First-principles data

VKF3 (C222_1); r2SCAN+U; V/N 15 Å³/atom; vs experiment: VKF3 (Pm-3m): volume = 14.10 Å³/atom (diffraction)
Ca2Ba2P2O (I4/mmm); r2SCAN+rVV10; V/N 25 Å³/atom
TlRb2PBr6 (Fm-3m); DFT-r2SCAN; V/N 36 Å³/atom
Pt3Sc (P6_3/mmc); DFT-PBE; V/N 16 Å³/atom; vs experiment: Pt3Sc (Pm-3m): volume = 15.45 Å³/atom (diffraction)
Cu2CeRbF8 (I422); r2SCAN+U; V/N 15 Å³/atom
InLi3K2Te4 (Pmc2_1); HSEsol; V/N 30 Å³/atom
beta-SbBr3; r2SCAN+D4; V/N 35 Å³/atom; vs experiment: volume = 34.31 Å³/atom (diffraction)
CrAl3O6 (R3); DFT-r2SCAN; V/N 9 Å³/atom
Ba(OH)2·H2O (Pmc2_1); r2SCAN+rVV10; V/N 10 Å³/atom
ZrAs (Cmcm); DFT-PBE; V/N 20 Å³/atom; vs experiment: ZrAs (P63/mmc): volume = 20.16 Å³/atom (diffraction)
Li3MgCd2P3 (I-4m2); DFT-r2SCAN; V/N 19 Å³/atom
LuFe4P2 (P42/mnm); DFT-r2SCAN; V/N 13 Å³/atom